DFT results

r²SCAN predicts that orthorhombic Co$_{2}$PdSiO$_{4}$ (#42) (ε$_{biax}$ = +1.5% in the (001) plane) has a maximum atom-resolved spin moment of 2.545 μB, a total energy per atom referenced to zero strain of 2.281 meV atom⁻¹ and an avg. in-plane stress (+ = tension) of 2.141 GPa.
GGA-PBEsol gives hexagonal CsVCl$_{3}$ (cesium vanadium trichloride) (#194) (under biaxial strain of +1.5% in the (0001) plane, other dimensions fixed) (remark: doubtful: the run may have ended in a false, metastable or unconverged electronic or spin state) a maximum atom-resolved spin moment of 1.868 μB, a total energy per atom referenced to zero strain of 0.516 meV atom⁻¹ and an avg. in-plane stress (+ = tension) of 0.590 GPa. Measurements on unstrained CsVCl3 (P63/mmc) find an ordered moment of 1.97 μB (for V, neutron diffraction).